TaWCN in Pmm2
functional: PBEsol
ΔHf: -0.77 eV atom⁻¹

alpha-MoSi2 in I4/mmm
functional: PBEsol
ΔHf: -0.60 eV atom⁻¹
lab value: formation enthalpy = -132 kJ/mol (298 K, Knudsen effusion)

In₃NPSb in P3m1
functional: r2SCAN
remark: doubtful: it includes the strain energy of another functional's geometry
ΔHf: 0.03 eV atom⁻¹

calcite-type InBO₃ in R3̄c
functional: MACE-MPA-0 (machine-learned potential)
ΔHf: -2.21 eV atom⁻¹

NaAgCl₂ in P4/nmm, (2,2) superlattice
functional: PET-MAD-S 1.6+D3(BJ) (machine-learned potential)
ΔHf: -1.42 eV atom⁻¹

HfSn₃Se₄S₄ in R3m, (1,1) superlattice
functional: r2SCAN
ΔHf: -0.71 eV atom⁻¹

K₂La₂BiSb in Imm2, (1,1) superlattice
functional: PBE
remark: doubtful: it includes the strain energy of another functional's geometry
ΔHf: -0.45 eV atom⁻¹

Pd₂NiPtGe₄ in Pm, (1,1) superlattice
functional: MACE-MPA-0 (machine-learned potential)
ΔHf: -0.42 eV atom⁻¹

Zn₄SeSTe₂ in P3m1, (1,1) superlattice
functional: PBE
ΔHf: -0.56 eV atom⁻¹

LaScTaNbO₈ in Cm, (1,1) superlattice
functional: PBE
remark: doubtful: it includes the strain energy of another functional's geometry
ΔHf: -3.05 eV atom⁻¹

SnPbSSe in P3m1, (4,4) superlattice
functional: PET-MAD-S 1.6 (machine-learned potential)
ΔHf: -0.50 eV atom⁻¹

Y₂CF in R3̄m
functional: PBEsol
ΔHf: -1.61 eV atom⁻¹

YScAlInN₄ in Pm, (2,2) superlattice
functional: SCAN
remark: doubtful: it includes the strain energy of another functional's geometry
ΔHf: -1.26 eV atom⁻¹

Ti₂TaAlC₂ in P6₃/mmc
functional: PBEsol
ΔHf: -0.81 eV atom⁻¹

Li₂Al₃Ag₃ in Pmmn, (2,2) superlattice
functional: PET-MAD-S 1.6 (machine-learned potential)
ΔHf: -0.13 eV atom⁻¹

Hg₂SiGeN₄ in P3m1, (1,1) superlattice
functional: MACE-MPA-0 (machine-learned potential)
ΔHf: 0.38 eV atom⁻¹